At the DFT (PBEsol) level, Ba2PCl (space group #166) (+1.6% [11-20] uniaxial strain) shows an atomic volume of 34.1 Å³ per atom. When unstrained Ba2PCl (R-3m) is measured, the volume is 35.15 Å³/atom (diffraction).
At the DFT (LDA) level, Cu5IrWTi3 (space group #38) (under an applied pressure of 6 GPa) shows an atomic volume of 12.7 Å³ per atom.
At the PBE+D3(BJ) level, Zn2SeTe (space group Pmn21) shows an atomic volume of 25.7 Å³ per atom.
At the DFT (PBEsol) level, ordered In0.5Al0.5N (space group #156) shows an atomic volume of 12.9 Å³ per atom.